crystal	symmetry	system	measured	theory	remark	result
W2C	P-31m	neutral W vacancy, 27-atom cell	-	DFT-PBE	-	DOS within ~0.4 eV of E$_{F}$ 0.487 states/eV per atom
hexagonal MoN	P6$_{3}$/mmc	-	MoN (P63mc): volume 10.01 Å³/atom (diffraction)	DFT (r2SCAN)	-	mean atomic volume 10.0 A^3/atom
trigonal ordered In$_{0.25}$Al$_{0.75}$N	P3m1	neutral N vacancy (site 2 of 4), 32-atom cell, from the pure elements	-	DFT-PBEsol	-	E$_{form}$ 4.52 eV
tetragonal GeSc$_{2}$Te$_{4}$	I$\bar{4}$m2	(100) facet, 8.7 Å film	-	DFT-PBEsol	-	electron affinity χ 4.24 eV
zinc-blende BP	F-43m	(110) surface, 11.2 Å film	-	revPBE	doubtful: it includes the strain energy of another functional's geometry	surface energy 1.84 J/m2
BiIn$_{2}$SbTe$_{6}$	-	free-standing 2D crystal	-	hybrid DFT (HSE06)	doubtful	electron affinity χ 5.06 eV
monoclinic ZnCdV$_{2}$O$_{7}$	C2	-	-	DFT-PBEsol	-	density ρ 4.566 g/cm^3; mean nearest-neighbour distance 1.786 angstrom; length of lattice vector a 6.769 angstrom; lattice parameter b 8.719 angstrom; length of lattice vector c 4.953 angstrom; conventional unit-cell parameter β 103.0 °
trigonal TiSi$_{2}$TaC$_{4}$	P3m1	neutral O interstitial, 32-atom cell, from the pure elements	-	DFT-PBE	-	E$_{form}$ -1.58 eV